Calculated properties

formula & symmetry & case & experiment & theory & remark & result \\
\hline
ordered Si₀.₅Ge₀.₂₅Sn₀.₂₅ & P4̄m2 & -0.75% biaxial strain in the (001) plane & - & PBE & doubtful: the gap is so narrow that the bands may be crossed or inverted & calculated VBM–CBM gap 0.11 eV \\
ZnGeN2 & Ima2 & at 10 GPa & - & r2SCAN & - & longest Zn–X distance (X = first-shell neighbor) 2.052 Å; relative volume variation -11.40 % \\
LiNi2PbF9 & C2/c & - & - & r2SCAN & - & largest on-site spin moment 1.750 Bohr magnetons \\
ZrMoS₄ & P2/m & - & - & rVV10 & - & E_f -1.12 eV/atom \\
FeTaS₄ & P6̄m2 & - & - & r2SCAN & - & total magnetic moment per atom 0.27 μB/atom \\
D022 tantalum trialuminide & - & - & - & SevenNet-0 (machine-learned potential) & - & softest optical mode frequency at q = 0 (negative if unstable) 122.2 cm⁻¹ \\
TaNbS₅ & Amm2 & at 3 GPa & - & PW91 & - & calculated VBM–CBM gap 0.00 eV \\
Sn₃Pb₃Si₂ & P3m1 & - & - & SCAN & doubtful: it includes the strain energy of another functional's geometry & E_f 0.23 eV/atom \\
Ti₄VCN₄ & R3m & +1% uniaxial strain along [0001], other dimensions held & - & GFN1-xTB (tight binding) & - & strain energy 1.323 meV atom⁻¹; longitudinal stress in uniaxial tension (+) or compression (−) 3.554 GPa \\
ZrPtS₂Se₂ & Pm & - & - & HSEsol & - & calculated lowest direct band-gap energy E_dir 1.310 eV \\
Hg & P6/mmm & - & Hg (P21/c): volume 45.13 Å³/atom (diffraction) & PET-OMAD-S (machine-learned potential) & doubtful: it relaxed to a cell whose proportions differ from the given one's by over 8% & volume per atom 23.9 A^3/atom \\
BaPbCrNbO₆ & F4̄3m & - & - & PBE & - & me* 0.62 m_0 \\
Zr₃S₄Se₂ & - & nanosheet & - & PBE & - & EA 5.20 eV \\
Zn₃S₂Se & Imm2 & -3% biaxial strain in the (010) plane & - & PBE0@PBE & - & calculated lowest direct band-gap energy E_dir 3.615 eV \\
InTe & P63/mmc & -3.6% biaxial strain in the (0001) plane & unstrained InTe (Fm-3m): volume 29.22 Å³/atom (diffraction) & PET-OMAD-S+D3(BJ) (machine-learned potential) & - & volume per atom 31.2 A^3/atom \\
ordered MgS₀.₂₅Se₀.₂₅Te₀.₅ & Imm2 & - & - & LDA & doubtful: it includes the strain energy of another functional's geometry & configurational energy (P4/mmm ordering taken as zero) -20.76 meV atom⁻¹ \\
CuH₄CoO₄ & P1̄ & - & - & LDA & - & largest on-site spin moment 2.603 Bohr magnetons \\
MgZnSn2O6 & R3 & -1.5% biaxial strain in the (0001) plane & - & PBEsol & - & calculated lowest direct band-gap energy E_dir 2.181 eV \\
ordered Ba₀.₅Sr₀.₅TiO₃ & P4mm & +3% biaxial strain in the (001) plane & - & PBEsol & - & me* 0.59 m_0 \\
HfGe2SiO8 & Cmm2 & - & - & r2SCAN & - & E_f -2.45 eV/atom \\
ordered Ga₀.₂₅Sc₀.₇₅N & P6̄m2 & - & - & PBE & doubtful & mean electronic dielectric constant ε∞ 7.702 \\
TaMoIr₂ & P4/mmm & - & - & PBEsol & - & E_f -0.45 eV/atom \\
PbTiO3 & Amm2 & -0.75% biaxial strain in the (001) plane & unstrained PbTiO3 (P4mm): volume 12.63 Å³/atom (diffraction) & SevenNet-l3i5 (machine-learned potential) & - & volume per atom 13.0 A^3/atom \\
SrCaCd4Sb4 & P-3m1 & +0.5% biaxial strain in the (0001) plane & - & WC & doubtful: it includes the strain energy of another functional's geometry & strain energy 0.448 meV atom⁻¹ \\